First-principles data

Compound & Symmetry & System & Functional & Result & experiment \\
\hline
B11 TiAg & - & - & DFT (PBEsol) & length of lattice vector a 2.867 Å; unit cell dimension c 8.078 Å; mass per unit volume 7.787 g cm⁻³; nearest-neighbor distance averaged over all atoms 2.815 Å; shortest Ag–neighbor distance in the first coordination shell 2.867 Å; largest Ag–ligand distance in the first coordination shell 2.899 Å & a = 2.903 Å \\
L12 LaPd3 & Pm-3m & -2.4% biaxial strain in the (001) plane & DFT (PBEsol) & average DOS within approximately ±0.2 eV of the Fermi level 0.252 states/eV per atom; average v$_{F}$ 7.125 10⁵ m/s; orientationally averaged unscreened plasma frequency 4.625 eV; in-plane Drude plasma frequency 4.580 eV; c-axis unscreened plasma energy 4.712 eV; directionally averaged resistivity–mean free path product 18.50 10⁻¹⁶ Ω m² & - \\
BeTe & F-43m & - & PET-OMAD-S (machine-learned potential) & volume per atom 22.1 Å³ per atom & - \\
hexagonal diamond Si & P6$_{3}$/mmc, No. 194 & at p = 4 GPa & PET-OMat-S (machine-learned potential) & mean κ$_{lat}$ (T = 300 K) 113.2 W/mK; phonon thermal conductivity κ$_{ph}$ in the plane normal to c at 300 K 114.7 W/mK; κ$_{L}$ along the c axis at 300 K 110.0 W/mK; directionally averaged lattice thermal conductivity at 300 K without isotope scattering 119.2 W/mK & Si (Fd-3m) at ambient pressure: thermal conductivity = 150 W/(m K) (bulk); Si (diamond, Fd-3m) at ambient pressure: thermal conductivity = 1.5 W/(cm K), or 150 W/(m K) \\
tetragonal rutile SnO$_{2}$ & - & at p = 1.5 GPa & DFT (PBEsol) & hole eff. mass (directional harmonic avg.) 1.374 m₀; polycrystalline shear modulus in the Voigt-Reuss-Hill approximation 88.08 GPa; Young's modulus E in the Hill approximation 230.2 GPa; C$_{11}$ 235.7 GPa; C$_{12}$ 171.2 GPa & SnO2 (P42/mnm) at ambient pressure: Young's modulus = 230 GPa (typical, dense ceramic); SnO2 (cassiterite (rutile structure), P42/mnm) at ambient pressure: shear modulus = 101.8 GPa (298 K, isotropic average), C11 = 261.7 GPa (298 K), C12 = 177.2 GPa (298 K) \\
AlB2-type ZrB2 & P6/mmm & at 10 GPa & DFT-LDA & bulk modulus B 299 GPa & ZrB2 (P6/mmm) at ambient pressure: bulk modulus = 218 GPa \\
fcc Li & - & +2.4% equibiaxial strain in (110) & DFT-LDA & volume per atom 19.2 Å³ per atom & unstrained Li (Fm-3m): volume = 21.35 Å³/atom (diffraction) \\
V3Co & Pm-3n & - & PW91 & formation energy -0.21 eV per atom & - \\